First-principles data

Crystal  Space group  System  Theory  Remark  Result  lab value
zinc nitride ZnN₆  C2, no. 5  at 6 GPa  TPSSh  -  energy at which optical absorption first reaches 10 per micrometre 4.201 eV; reflectance (589 nm) 13.45 %; refractive index at a wavelength of 589 nm 2.158; extinction coefficient at 589 nm 0.000; refractive index at a wavelength of 193 nm 2.795; extinction coefficient at 193 nm 1.960  -
Mg₂SiSe₄  P3̄m1, no. 164  -  r²SCAN  -  energy at which optical absorption first reaches 10 per micrometre 3.663 eV; reflectance (589 nm) 20.14 %; refractive index at a wavelength of 589 nm 2.626; extinction coefficient at 589 nm 0.063; refractive index at a wavelength of 193 nm 2.737; extinction coefficient at 193 nm 1.607  -
lithium cadmium nitride Li₄CdN₂  C2/m, no. 12  -1.2% biaxial strain in the (0001) plane  PBE0-1/3  -  energy at which optical absorption first reaches 10 per micrometre 4.054 eV; reflectance (589 nm) 16.20 %; refractive index at a wavelength of 589 nm 2.347; refractive index at a wavelength of 193 nm 1.629; extinction coefficient at 193 nm 1.462  -
chalcopyrite CuInS2  I-42d  -  r²SCAN  -  energy at which optical absorption first reaches 10 per micrometre 1.960 eV; reflectance (589 nm) 29.23 %; refractive index at a wavelength of 589 nm 3.176; extinction coefficient at 589 nm 0.715; refractive index at a wavelength of 193 nm 2.301; extinction coefficient at 193 nm 1.778  refractive index = 2.6 (chalcopyrite)
palladium platinum mercury oxide Pd₂PtHg₂O₈  C2/m, no. 12  -  r²SCAN  -  energy at which optical absorption first reaches 10 per micrometre 1.628 eV; reflectance (589 nm) 31.12 %; refractive index at a wavelength of 589 nm 3.252; extinction coefficient at 589 nm 0.899; refractive index at a wavelength of 193 nm 1.021  -
sulfur(IV) oxide  Aea2, no. 41  +1.6% uniaxial strain along [100], other dimensions held  rev-vdW-DF2  -  energy at which optical absorption first reaches 10 per micrometre 3.405 eV; reflectance (589 nm) 9.141 %; refractive index at a wavelength of 589 nm 1.867; extinction coefficient at 589 nm 0.000; refractive index at a wavelength of 193 nm 1.643; extinction coefficient at 193 nm 0.016  SO2 (Aea2): refractive index = 1.48 (film, at 670 nm, 85 K, two-angle laser interferometry)
SnPtSSe₃  Cm, no. 8  -  r2SCAN+D3(BJ)  -  energy at which optical absorption first reaches 10 per micrometre 1.484 eV; reflectance (589 nm) 38.32 %; refractive index at a wavelength of 589 nm 3.748; extinction coefficient at 589 nm 1.329; refractive index at a wavelength of 193 nm 2.006; extinction coefficient at 193 nm 2.079  -
chalcopyrite magnesium germanium phosphide  -  -  WC  -  energy at which optical absorption first reaches 10 per micrometre 2.104 eV; reflectance (589 nm) 40.85 %; refractive index at a wavelength of 589 nm 4.492; extinction coefficient at 589 nm 0.468; refractive index at a wavelength of 193 nm 1.476; extinction coefficient at 193 nm 2.530  -
CaTiO3  P4/mbm  -  TASK  -  energy at which optical absorption first reaches 10 per micrometre 3.555 eV; reflectance (589 nm) 15.81 %; refractive index at a wavelength of 589 nm 2.320; extinction coefficient at 589 nm 0.000; refractive index at a wavelength of 193 nm 1.856; extinction coefficient at 193 nm 1.091  CaTiO3 (Pnma): refractive index = 2.35 (at 589 nm)
C₅N₄  R3c, no. 161  +1% biaxial strain in the (11-20) plane  rev-vdW-DF2  -  energy at which optical absorption first reaches 10 per micrometre 5.945 eV; reflectance (589 nm) 8.257 %; refractive index at a wavelength of 589 nm 1.806; extinction coefficient at 589 nm 0.000; refractive index at a wavelength of 193 nm 3.189; extinction coefficient at 193 nm 0.779  -
beryllium cadmium telluride BeCd₂Te₃  Cmc2₁, no. 36  -  PBEsol  -  energy at which optical absorption first reaches 10 per micrometre 2.512 eV; reflectance (589 nm) 31.09 %; refractive index at a wavelength of 589 nm 3.506; extinction coefficient at 589 nm 0.219; refractive index at a wavelength of 193 nm 1.229; extinction coefficient at 193 nm 2.303  -
Sb2SeO6  Ccce  -  Hartree-Fock  -  energy at which optical absorption first reaches 10 per micrometre 10.40 eV; reflectance (589 nm) 8.567 %; refractive index at a wavelength of 589 nm 1.828; extinction coefficient at 589 nm 0.000; refractive index at a wavelength of 193 nm 1.966; extinction coefficient at 193 nm 0.000  -
hafnium disulphide  P6₃/mmc, no. 194  on the lattice of TiS2  r2SCAN+D3(BJ)  -  energy at which optical absorption first reaches 10 per micrometre 1.440 eV; reflectance (589 nm) 33.63 %; refractive index at a wavelength of 589 nm 2.373; extinction coefficient at 589 nm 1.710; refractive index at a wavelength of 193 nm 2.709; extinction coefficient at 193 nm 1.602  unstrained HfS2 (P-3m1): refractive index = 2.49
In₃GaP₃As  Cm, no. 8  on the lattice of In3GaP3Sb  PBEsol  -  energy at which optical absorption first reaches 10 per micrometre 1.623 eV; reflectance (589 nm) 41.58 %; refractive index at a wavelength of 589 nm 3.985; extinction coefficient at 589 nm 1.561; refractive index at a wavelength of 193 nm 1.008; extinction coefficient at 193 nm 2.353  -
Sc4Si3GeO14  R-3m  -  r²SCAN  -  energy at which optical absorption first reaches 10 per micrometre 5.189 eV; reflectance (589 nm) 12.20 %; refractive index at a wavelength of 589 nm 2.073; extinction coefficient at 589 nm 0.000; refractive index at a wavelength of 193 nm 2.387; extinction coefficient at 193 nm 0.974  -
CaSnO3  R-3  +2.25% shear strain between [1-100] and [11-20]  BEEF-vdW  -  energy at which optical absorption first reaches 10 per micrometre 4.207 eV; reflectance (589 nm) 11.28 %; refractive index at a wavelength of 589 nm 2.011; extinction coefficient at 589 nm 0.000; refractive index at a wavelength of 193 nm 2.276; extinction coefficient at 193 nm 0.475  -
lutetium molybdenum tungsten nitride Lu₂MoWN₆  R3, no. 146  -  HSE06  -  energy at which optical absorption first reaches 10 per micrometre 2.544 eV; reflectance (589 nm) 33.56 %; refractive index at a wavelength of 589 nm 3.754; extinction coefficient at 589 nm 0.000; refractive index at a wavelength of 193 nm 2.343; extinction coefficient at 193 nm 1.416  -
Ga₈P₄As₃Sb  P3m1, no. 156  -  HSE06  -  energy at which optical absorption first reaches 10 per micrometre 2.853 eV; reflectance (589 nm) 31.51 %; refractive index at a wavelength of 589 nm 3.557; extinction coefficient at 589 nm 0.088; refractive index at a wavelength of 193 nm 1.708; extinction coefficient at 193 nm 3.014  -
CuGaOS  P2₁/c, no. 14  -  r²SCAN  -  energy at which optical absorption first reaches 10 per micrometre 2.592 eV; reflectance (589 nm) 19.24 %; refractive index at a wavelength of 589 nm 2.515; extinction coefficient at 589 nm 0.317; refractive index at a wavelength of 193 nm 2.180; extinction coefficient at 193 nm 1.149  -
ZrSeTe  I2₁2₁2₁, no. 24  -  HSE06  -  energy at which optical absorption first reaches 10 per micrometre 2.342 eV; reflectance (589 nm) 26.19 %; refractive index at a wavelength of 589 nm 3.092; extinction coefficient at 589 nm 0.115; refractive index at a wavelength of 193 nm 1.427; extinction coefficient at 193 nm 1.297  -
aluminum gallium oxide Al₃GaO₄  C2, no. 5  +2% biaxial strain in the (001) plane, other dimensions held  r²SCAN  -  energy at which optical absorption first reaches 10 per micrometre 3.068 eV; reflectance (589 nm) 13.58 %; refractive index at a wavelength of 589 nm 2.167; extinction coefficient at 589 nm 0.000; refractive index at a wavelength of 193 nm 1.919; extinction coefficient at 193 nm 0.725  -
Cs₂GaH₄F  P4/mmm, no. 123  -  r²SCAN  -  energy at which optical absorption first reaches 10 per micrometre 4.175 eV; reflectance (589 nm) 8.300 %; refractive index at a wavelength of 589 nm 1.809; extinction coefficient at 589 nm 0.007; refractive index at a wavelength of 193 nm 1.840; extinction coefficient at 193 nm 0.758  -
cadmium diarsenide  I4₁22, no. 98  +2% biaxial strain in the (110) plane, other dimensions held  r²SCAN  -  energy at which optical absorption first reaches 10 per micrometre 1.733 eV; reflectance (589 nm) 43.86 %; refractive index at a wavelength of 589 nm 4.660; extinction coefficient at 589 nm 1.080; refractive index at a wavelength of 193 nm 1.220; extinction coefficient at 193 nm 2.170  -
potassium barium phosphide KBaP  F4̄3m, no. 216  -  PBEsol  -  energy at which optical absorption first reaches 10 per micrometre 2.038 eV; reflectance (589 nm) 31.48 %; refractive index at a wavelength of 589 nm 3.457; extinction coefficient at 589 nm 0.564; extinction coefficient at 193 nm 1.552  -
Al₆NP₄As  P3m1, no. 156  at 4 GPa  M06-SX  -  energy at which optical absorption first reaches 10 per micrometre 4.221 eV; reflectance (589 nm) 23.03 %; refractive index at a wavelength of 589 nm 2.845; extinction coefficient at 589 nm 0.030; refractive index at a wavelength of 193 nm 2.338; extinction coefficient at 193 nm 3.165  -
mercuric sulfide  R3m, no. 160  -  TASK  doubtful  energy at which optical absorption first reaches 10 per micrometre 2.206 eV  -
InGeP  P3m1, no. 156  on the lattice of AlGeP  PBEsol  -  energy at which optical absorption first reaches 10 per micrometre 1.984 eV; reflectance (589 nm) 40.24 %; refractive index at a wavelength of 589 nm 4.360; extinction coefficient at 589 nm 0.672; refractive index at a wavelength of 193 nm 1.186; extinction coefficient at 193 nm 2.806  -
mercury(II) cyanamide  P2₁/c, no. 14  -1% biaxial strain in the (001) plane  HSE06  -  energy at which optical absorption first reaches 10 per micrometre 4.086 eV; reflectance (589 nm) 14.02 %; refractive index at a wavelength of 589 nm 2.197; extinction coefficient at 589 nm 0.000; refractive index at a wavelength of 193 nm 2.122; extinction coefficient at 193 nm 0.656  -
Ga4Al4P5As3  Pmm2  -  PBE0  -  energy at which optical absorption first reaches 10 per micrometre 3.954 eV; reflectance (589 nm) 24.08 %; refractive index at a wavelength of 589 nm 2.927; extinction coefficient at 589 nm 0.000; refractive index at a wavelength of 193 nm 2.361; extinction coefficient at 193 nm 3.196  -
Sn₂Pt₂S₃Se₅  Pm, no. 6  -  r2SCAN+rVV10  -  energy at which optical absorption first reaches 10 per micrometre 1.619 eV; reflectance (589 nm) 45.59 %; refractive index at a wavelength of 589 nm 4.156; extinction coefficient at 589 nm 1.992; refractive index at a wavelength of 193 nm 2.397; extinction coefficient at 193 nm 2.015  -
ScKS2O8  C2/m  -  r²SCAN  -  energy at which optical absorption first reaches 10 per micrometre 5.382 eV; reflectance (589 nm) 5.850 %; refractive index at a wavelength of 589 nm 1.638; extinction coefficient at 589 nm 0.000; refractive index at a wavelength of 193 nm 1.491; extinction coefficient at 193 nm 0.085  ScKS2O8 (phase not stated): refractive index = 1.528 (single crystal, at 589 nm, in the basal plane, crystals regarded as uniaxial positive)
cadmium titanium oxide  Pnma, no. 62  -1.6% uniaxial strain along [001]  EV93  -  energy at which optical absorption first reaches 10 per micrometre 2.759 eV; reflectance (589 nm) 23.84 %; refractive index at a wavelength of 589 nm 2.908; extinction coefficient at 589 nm 0.000; refractive index at a wavelength of 193 nm 1.889; extinction coefficient at 193 nm 1.362  -